Simulation summary

Task: estimate the DFT (PBEsol) result for ThSn6Ru4Te6 (R-3, #148).
Answer: density 8.46 g/cm³, energy above competing phases 296 meV/atom and states at Fermi level 0.44 per eV per atom

Task: estimate the r2SCAN meta-GGA result for the (100) surface of Na4Eu(CN2)3 (Im-3m).
Answer: surface energy 0.55 J/m²

Q: What does the bands' velocities (r²SCAN, with PBEsol's spin-orbit correction) give for V2WRe (P4_2/mmc, #131)?
A: The plasma energy in r2SCAN, with any correction for spin-orbit coupling is 4.03 eV.

Task: estimate the r2SCAN meta-GGA result for BeZrO3 (R-3c).
Answer: formation energy -3.29 eV per atom

Task: estimate the HISS result for ZnGaON (R3m).
Answer: theoretical band gap by HISS 3.30 eV and theoretical excess of the least direct gap over the band gap by HISS 0.00 eV

Q: What does r2SCAN meta-GGA give for SrSnO2 (Pc)?
A: The magnetic moment is 0.00 μB per atom.

Q: What does HSE06 hybrid DFT give for Pb3BiAuS5 (Cm, #8)?
A: The theoretical band gap is 1.44 eV.

Q: What does phonons alone in r²SCAN, at 300 K give for ScZr3C4 (Pm-3m, #221) (spin-orbit: if heavy)?
A: The phonon-limited resistivity at 300 K is 8.52 μΩ cm and the mean free path of electrons at 300 K in r2SCAN, with any correction for spin-orbit coupling is 16.9 nm.

Q: What does r2SCAN meta-GGA give for the (010) facet of Na3BSe3 (C2/c, #15)?
A: The surface energy is 0.29 J/m².

Q: What does r2SCAN meta-GGA give for Th3Ge2 (P4/mbm, #127)?
A: The resistivity times mean free path is 19.5 10⁻¹⁶ Ω m², the resistivity times mean free path, along the best axis is 18.2 10⁻¹⁶ Ω m², the resistivity times mean free path, along the worst axis is 22.7 10⁻¹⁶ Ω m² and the spin polarisation of the current, negative for the minority spin is 0.00 %.

Q: What does r2SCAN meta-GGA give for Fe2Al2SiTe2 (P-3m1)?
A: The formation energy is -0.29 eV per atom.

Q: What does HSE06 hybrid DFT give for Pb3SnGe4Te8 (Cm, #8)?
A: The theoretical band gap is 0.89 eV.

Task: estimate the HSE06 hybrid DFT result for calcium gallate (Pnma, #62).
Answer: theoretical band gap 4.65 eV

Q: What does optB86b-vdW give for BaScSb2 (P2_1/c, #14)?
A: The volume is 33.2 Å³ per atom.

Q: What does r²SCAN+rVV10 give for Cd2Al2Te5 (C2, #5)?
A: The shear modulus is 16 GPa and the Young's modulus is 41 GPa.

Task: estimate the DFT (PBEsol) result for Ni3PdCd2Ga2 (P4/mmm, #123).
Answer: bulk modulus 149 GPa

Q: What does r²SCAN+rVV10 give for Be5Te4S (I-4, #82)?
A: The theoretical band gap is 2.39 eV.

Q: What does r2SCAN meta-GGA give for the (111) facet of Nb6IrSi (F4_132, #210)?
A: The surface energy is 2.53 J/m².

Task: estimate the r²SCAN+U result for LaNiO2 (P4/mmm).
Answer: magnetic moment 0.00 μB per atom

Q: What does r²SCAN+U, of the electrons alone, at long wavelengths give for TiV2O7 (Cmmm, #65)?
A: The birefringence is 0.296 and the refractive index is 2.219.

Q: What does r²SCAN, from the optical spectrum give for Li3Al2Ge3 (P6_3/mcm, #193)?
A: The plasma energy of the free electrons is 4.98 eV.

Q: What does HSE06 hybrid DFT give for In4O5(NO3)2 (C2/c, #15) (carriers: electrons)?
A: The least vertical distance from the electrons' band to the next, near its edge, in HSE06 is 1.71 eV, the least vertical distance from the electrons' band to the next, near its edge, in HSE06, up to 5 eV is 1.71 eV and the limited density-of-states mass of the electrons in HSE06 is 0.51 mₑ.

Q: What does r2SCAN meta-GGA give for the (100) facet of α-VIr (Cmmm, #65)?
A: The work function is 4.32 eV.

Task: estimate the r2SCAN meta-GGA result for RbNi2F6 (Fd-3m).
Answer: width of the clear window above the lowest plasmon 1.74 eV, width of the hyperbolic range of photon energy 0.00 eV, chroma C* 23, lightness L* 11, redness a* 3 and yellowness b* -23

Task: estimate the r2SCAN meta-GGA result for Ca12Se3F20 (C2/m).
Answer: volume 15.1 Å³ per atom

Task: estimate the r2SCAN meta-GGA result for GeP (R3m).
Answer: formation energy -0.02 eV per atom
As measured, GeP (C2/m) has a formation enthalpy of -21 kJ/mol, or -0.109 eV/atom (298.15 K).

Q: What does r²SCAN with the coupling to phonons give for CuBe (R-3m, #166) (spin-orbit: if heavy)?
A: The Sommerfeld coefficient γ in r2SCAN, with any correction for spin-orbit coupling is 2.02 mJ/(mol K²).

Q: What does r²SCAN+rVV10 give for the (11-3) facet of K2PrSbS4 (P2_1, #4)?
A: The surface energy is 0.44 J/m².

Q: What does r²SCAN+rVV10 give for YBi3Te6 (R-3m) (temperature: 300)?
A: The lattice thermal conductivity in its best direction at 300 K by the Boltzmann equation in r2SCAN is 1.95 W/(m K), the mean lattice thermal conductivity with one isotope of each element at 300 K by the Boltzmann equation in r2SCAN is 1.53 W/(m K), the share of the heat-carrying phonons' scattering that is by four-phonon collisions at 300 K by the Boltzmann equation in r2SCAN is 6.9 %, the free path beyond which half of the heat is carried at 300 K by the Boltzmann equation in r2SCAN is 58.1 nm, the lattice thermal conductivity along a at 300 K by the Boltzmann equation in r2SCAN is 1.95 W/(m K) and the lattice thermal conductivity along b at 300 K by the Boltzmann equation in r2SCAN is 1.95 W/(m K).

Q: What does DFT (PBEsol) give for La2Zn5Si3 (P4mm, #99)?
A: The volume is 18.1 Å³ per atom.

Q: What does r²SCAN+U give for beta-vanadium pentoxide?
A: The formation energy is -2.27 eV per atom.
Experiment gives V2O5 (Pmmn) a formation enthalpy of -1551 kJ/mol (powder, 298 K, standard enthalpy quoted from the CRC Handbook).

Task: estimate the r2SCAN meta-GGA result for the (11-21) surface of Ti3Mn3GaGe2 (P-62m).
Answer: surface energy 1.75 J/m²